Simulation summary

CsCdSb in P4/nmm was studied in PBEsol, where its DOS within ~0.2 eV of EF equals 0.108 states/eV per atom, its Voigt–Reuss–Hill shear modulus equals 10.41 GPa, its VRH Young's modulus equals 26.36 GPa, its c11 equals 41.73 GPa, its c12 equals 8.96 GPa and its c13 equals 11.53 GPa.
HgIn2SeTe3 in P1 was studied in PBEsol, where its atomic volume equals 32.9 Å³ per atom.
Within r²SCAN, Sr2SeTe in P4/mmm is found to have an enthalpy of formation of -2.17 eV per atom.
Within PBEsol, PtPdNb6 in Pm-3 is found to have a DOS within ~0.4 eV of EF of 1.079 states/eV per atom, a Voigt–Reuss–Hill shear modulus of 85.40 GPa, a VRH Young's modulus of 226.2 GPa, a Γ-point frequency of the computational cell's topmost phonon branch of 267.1 1/cm, a mixing enthalpy with respect to Pm-3n Nb3Pt and Pm-3n Nb3Pd of -2.519 meV/atom and a Poisson's ratio (Hill) of 0.324.
Within MEAM (force field), Cu2Ni in I4/mmm (-1.6% uniaxial deformation along [110]) (remark: without LO-TO splitting) is found to have a maximum zone-center phonon frequency (no LO-TO splitting) of 242 1/cm.
LaY2F3At6 in Cm was studied in BEEF-vdW, where its enthalpy of formation equals -2.38 eV per atom.
Within r²SCAN, BeZn3O4 in I-42m is found to have an enthalpy of formation of -1.93 eV per atom.
Within r2SCAN+rVV10, LaPd2Ag3 in P6/mmm is found to have an atomic volume of 19.5 Å³ per atom.
TiV2Si2C5 in P3m1 (on the lattice of TiNb2Si2C5) was studied in PBEsol (remark: without LO-TO splitting), where its maximum zone-center phonon frequency (no LO-TO splitting) equals 699 1/cm.
Within AM05, γ-molybdenum monocarbide in P-6m2 (under biaxial strain of +2% in the (0001) plane) is found to have a computed bandgap of 0.00 eV. Experiment gives unstrained MoC (NaCl type, Fm-3m) a band gap of 0 eV (a metal, no gap).
ZnNa4As2 in R-3m was studied in r²SCAN, where its computed bandgap equals 1.02 eV.
Within PET-OMAD-S+D3(BJ) (machine-learned potential), AlGaCu2O4 in P-6m2 is found to have an atomic volume of 10.2 Å³ per atom.
ZrTeS4 in P2/m (under +5.4% shear between [100] and [010]) was studied in HSE06+D3, where its computed lowest direct band-gap energy E_dir equals 1.617 eV, its strain energy per atom equals 1.093 meV/atom and its shearing stress (τ) equals 0.270 GPa.
Within r2SCAN-L, ZnFeLa2O6 in R-3 (pressurized to 10 GPa) is found to have a net magnetization of 0.20 μ_B/atom.
Within HSE06, AlAgMg2 in P63/mmc (remark: doubtful: it includes the strain energy of another functional's geometry) is found to have an enthalpy of formation of -0.09 eV per atom.
PdBaSbO6 in P312 was studied in LDA (remark: without LO-TO splitting), where its maximum zone-center phonon frequency (no LO-TO splitting) equals 636 1/cm.
SnSi in Cm was studied in MACE-MPA-0 (machine-learned potential), where its Γ-point frequency of the computational cell's topmost phonon branch equals 383.0 1/cm.
AlIn4N5 in R3m (-4.5% uniaxial deformation along [1-100]) was studied in HISS, where its atomic volume equals 13.9 Å³ per atom.
Within PBEsol, NbAgGa2 in P4/mmm is found to have an atomic volume of 15.9 Å³ per atom.
orthorhombic indium orthovanadate was studied in r²SCAN, where its unit cell dimension a equals 5.745 Å, its cell length b equals 8.523 Å, its unit cell dimension c equals 6.644 Å, its calculated density equals 4.691 g/cc, its mean NN distance equals 1.776 Å and its shortest In–X distance (X any atom) equals 2.136 Å. When it is measured, a = 5.758, b = 8.53, c = 6.587 Å (powder X-ray diffraction, on the paper's own axes). When InVO4 (phase not stated) is measured, the density is 4.61 g/cm³ (crystalline phase).
Within r2SCAN+rVV10, PtTiS2Se2 in C2/m is found to have an atomic volume of 21.1 Å³ per atom.
GeSb2S4 in R-3m (under biaxial strain of -3% in the (0001) plane) was studied in rVV10 (remark: without LO-TO splitting), where its maximum zone-center phonon frequency (no LO-TO splitting) equals 292 1/cm.
Al3In2P4Sb in R3m (under biaxial strain of +1% in the (11-20) plane) was studied in r²SCAN, where its wavenumber of the lowest-lying optical phonon at the Brillouin zone centre (negative if imaginary) equals 44.00 1/cm.
Within r²SCAN, PbSiS2Se2 in C2 is found to have a harmonic mean of the directional hole effective masses of 0.601 m0.
Ge3C in P63mc was studied in PBEsol, where its computed bandgap equals 0.00 eV.
ZnCd4MgSe6 in P3m1 was studied in r²SCAN, where its computed lowest direct band-gap energy E_dir equals 1.351 eV.
C15 Cr2Nb was studied in r²SCAN, where its bulk modulus B equals 247 GPa. As measured, Cr2Nb (Fd-3m) has a bulk modulus of 229.4 GPa (experiment quoted from Chu et al. 1995).
Within LDA, PtSnSSe3 in P3m1 (remark: doubtful: it relaxed to a cell whose proportions differ from the given one's by over 8%; without LO-TO splitting) is found to have a maximum zone-center phonon frequency (no LO-TO splitting) of 301 1/cm.
Within r2SCAN+rVV10+SOC, GaPt2Al4Si in P-6m2 is found to have a DOS within ~0.2 eV of EF of 0.252 states/eV per atom.
BiTi2 in I4/mmm (+3% (100) biaxial strain, out-of-plane dimension fixed) was studied in PBEsol (remark: without LO-TO splitting), where its maximum zone-center phonon frequency (no LO-TO splitting) equals 257 1/cm.
In7PAs6 in R3m was studied in CHGNet 0.3.0 (machine-learned potential), where its atomic volume equals 29.2 Å³ per atom.
aluminium diboride in P6/mmm (-0.5% uniaxial deformation along [0001]) was studied in r²SCAN, where its average lateral strain equals -0.024 %.